Crystal & Symmetry & System & Functional & Remark & Result & measured \\
\hline
HgZn$_3$SSe$_3$ & P1 & - & r²SCAN & - & computed largest E$_g$ near the Fermi energy 1.028 eV; computed highest occupied to lowest unoccupied eigenvalue gap 1.028 eV & - \\
PNF2 & Cmc21 & Sn substituting for P, 1 in 8 & optB88-vdW & - & computed largest E$_g$ near the Fermi energy 3.626 eV; computed highest occupied to lowest unoccupied eigenvalue gap 0.038 eV & - \\
In$_2$Ga$_3$P$_4$As & Cm & neutral In on the Ga site (In$_{\mathrm{Ga}}$) (site 1 of 3), 30 atoms/cell & vdW-DF-C09 & - & computed largest E$_g$ near the Fermi energy 0.416 eV; computed highest occupied to lowest unoccupied eigenvalue gap 0.416 eV & - \\
CdZn$_3$Si$_2$O$_8$ & Imm2 & - & B1WC & - & computed largest E$_g$ near the Fermi energy 3.160 eV; computed highest occupied to lowest unoccupied eigenvalue gap 3.160 eV & - \\
Y$_3$Sc$_4$N$_7$ & Immm & - & DD-r²SCANH & - & computed largest E$_g$ near the Fermi energy 0.997 eV; computed highest occupied to lowest unoccupied eigenvalue gap 0.997 eV & - \\
MnF$_2$ (manganese difluoride) & Pbcn & neutral Mn vacancy (V$_{\mathrm{Mn}}$), 24 atoms/cell & DSH & - & computed largest E$_g$ near the Fermi energy 6.385 eV; computed highest occupied to lowest unoccupied eigenvalue gap 6.385 eV; total spin moment m$_s$ of the cell 3 μB; max. atomic spin moment m$_s$ 4.718 μB & undoped MnF2 (rutile, P42/mnm): band gap = 9.0 eV \\
orthorhombic magnesium germanium nitride & - & - & DD-r²SCANH & - & computed largest E$_g$ near the Fermi energy 4.938 eV; computed highest occupied to lowest unoccupied eigenvalue gap 4.938 eV & MgGeN2 (Pna21): band gap = 4.28 eV (film, optical transmittance) \\
stannite silver zinc tin sulfide & - & O substituting for S (O$_{\mathrm{S}}$), 1 in every 16 substituted & HSE06 & - & computed largest E$_g$ near the Fermi energy 1.208 eV; computed highest occupied to lowest unoccupied eigenvalue gap 1.208 eV & - \\
Ba2VO4 & P21/c & Br substituting for O (site 4 of 4), 1 in 16 & CAM-B3LYP & - & computed largest E$_g$ near the Fermi energy 5.872 eV; computed highest occupied to lowest unoccupied eigenvalue gap 5.872 eV; total spin moment m$_s$ of the cell 5 μB; max. atomic spin moment m$_s$ 1.329 μB & - \\
BeCd$_3$S$_4$ & P$\bar{4}$3m & - & HSE06 & - & computed largest E$_g$ near the Fermi energy 2.790 eV; computed highest occupied to lowest unoccupied eigenvalue gap 2.790 eV & - \\
CuSiO$_3$ (copper metasilicate) & Pmma & Pt substituting for Cu (Pt$_{\mathrm{Cu}}$), 1 in every 6 substituted & MS1 & not the ground state; doubtful & computed largest E$_g$ near the Fermi energy 1.250 eV & undoped CuSiO3 (dehydrated dioptase, R-3): band gap = 3.52 eV (powder, 300 K, UV-VIS reflectance) \\
In$_3$Ga$_2$N$_5$ & Cm & - & HSE12s & - & computed largest E$_g$ near the Fermi energy 1.118 eV; computed highest occupied to lowest unoccupied eigenvalue gap 1.118 eV & - \\